Simulation summary

| crystal | symmetry | system | method | result | lab value |
|---|---|---|---|---|---|
| NbZr3C4 | R-3m, No. 166 | +1% (0001) biaxial strain | r²SCAN | DOS within ~0.2 eV of EF 0.252 states/eV per atom; total energy per atom referenced to zero strain 3.966 meV per atom; average in-plane stress (σxx + σyy)/2 (tensile > 0) 5.147 GPa | - |
| cubic spinel In2ZnS4 | - | - | LDA | calculated VBM–CBM gap 1.11 eV | band gap = 2.4 eV (spinel, 80 K, photoluminescence and resonant Raman) |
| 1T-HfS2 | P-3m1, No. 164 | -1.5% (0001) biaxial strain | PBE+D3(BJ) | conduction-band effective mass 0.49 m₀ | - |
| SnSi7C8 | Pm, No. 6 | - | GGA-PBE | volume per atom 11.2 Å3/atom | - |
| Ga3P2As | Imm2, No. 44 | in the unit cell of In3P2As | GGA-PBEsol | average nearest-neighbor distance 2.549 Å; average distance from the Ga site to its 4 nearest neighbors 2.575 Å | - |
| ZrMgO3 | P4mm, No. 99 | - | PBEsol0 | calculated VBM–CBM gap 4.39 eV | - |
| PtPb4C4Sn | P3m1, No. 156 | - | PET-OMat-S (machine-learned potential) | lowest optical phonon frequency at Γ (imaginary shown as negative) 24.65 cm^-1 | - |
| Hf2Te2P | - | two-dimensional (2D) nanosheet, in the unit cell of Ti2Te2P | r²SCAN | DOS within ~0.2 eV of EF 0.362 states/eV per atom | - |
| PdNiSi2 | Pmn21, No. 31 | - | PET-OMat-S (machine-learned potential) | heat of formation -0.45 eV atom⁻¹ | - |
| La2Si2O7 | P21/m, No. 11 | +1.5% (001) biaxial strain | HSE | calculated direct gap Eg,dir 6.652 eV | - |
| beta-GaN | - | - | RPBE+D3 | volume per atom 11.7 Å3/atom | GaN (P63mc): volume = 11.52 Å³/atom (diffraction) |
| rutile VO2 | P42/mnm, No. 136 | - | GGA-PBEsol | DOS within ~0.4 eV of EF 0.529 states/eV per atom; spin polarization near EF 86.01 %; maximum site-projected spin moment 1.172 Bohr magnetons | - |